Simulation summary

PET-OMat-S (machine-learned potential) run on Y2ZrCo2 in Immm, (100) surface, 5.6 Å film finished: surface energy = 1.39 J/m2
DFT (r2SCAN) run on Sr-Zn-Al compound Sr₂Zn₇Al in P4̄m2, V_Zn⁰ (site 4 of 5), calculated in a cell of 30 atoms finished: density of states within about 0.4 eV of the Fermi level = 0.460 states/eV per atom
hybrid DFT (HSE06) run on Sr-Rh-Au-Ga compound SrRhAuGa₂ in Cmme, Co_Rh, on 1 of 6 sublattice sites finished: substitution energy = 2.28 eV
hybrid DFT (HSE06) run on Sc-Zr-Zn compound Sc₂Zr₃Zn₂ in R3m, (112̄0) face, t_film = 4.8 Å (remark: doubtful: it includes the strain energy of another functional's geometry) finished: surface energy = 1.50 J/m2
rVV10 run on Ag₂Se (silver selenide) in Pnma (remark: doubtful: it includes the strain energy of another functional's geometry) finished: formation energy = -0.03 eV/atom; vs experiment: Ag2Se (P212121): formation enthalpy -42.72 kJ/mol (powder, 298.15 K, EMF of solid-state galvanic cells)
DFT (r2SCAN) run on Sc₂CoSnO₆ (scandium cobalt tin oxide) in R3, N_O (site 1 of 2), on 1 of 24 sublattice sites finished: largest spin moment on one atom = 2.843 μB
rVV10 run on Sn₂Hf₃S₅Se₅ in P3m1, In_Sn (site 2 of 2), on 1 of 6 sublattice sites (remark: doubtful) finished: net spin moment of the cell = 0.120 μB, largest spin moment on one atom = 0.027 μB
DFT-PBEsol run on V-phase AlSc₂Si₂ finished: density of states within about 0.2 eV of the Fermi level = 0.333 states/eV per atom
hybrid DFT (HSE06) run on beta-HgS, Na_Hg, on 1 of 16 sublattice sites (remark: doubtful: it includes the strain energy of another functional's geometry) finished: substitution energy = -0.30 eV
rigid-ion Morse (force field) run on Ba₃Sr₃TiO₈ (barium strontium titanium oxide) in C2/m finished: volume = 18.9 Å³/atom
SevenNet-l3i5 (machine-learned potential) run on La6ZnIn in I4/mmm (remark: doubtful: it relaxed to a cell whose proportions differ from the given one's by over 8%) finished: formation energy = -0.20 eV/atom
HSE12s run on Ni-Cu-Al compound NiCu₂Al₂, (0001)-oriented film, ≈10-Å-thick layer with the outermost Al substituted by In, indices in the ordered crystal's lattice basis finished: density of states within about 0.2 eV of the Fermi level = 0.363 states/eV per atom
r2SCAN+rVV10 run on IrNi₃Se₈ (iridium nickel selenide) in P3̄m1 finished: volume = 18.6 Å³/atom
MACE-MPA-0 (machine-learned potential) run on Sc-Ag compound Sc₂Ag in C2/m finished: volume = 22.3 Å³/atom
DFT (r2SCAN) run on ScHfZr6 in P-6m2, Ta substituting for Zr (site 1 of 2), 1 in 18 finished: substitution energy = 0.59 eV
DFT (LDA) run on Sc2CF2, neutral F vacancy in a sheet, 35-atom cell (remark: doubtful) finished: net spin moment of the cell = 0.002 μB, largest spin moment on one atom = 0.000 μB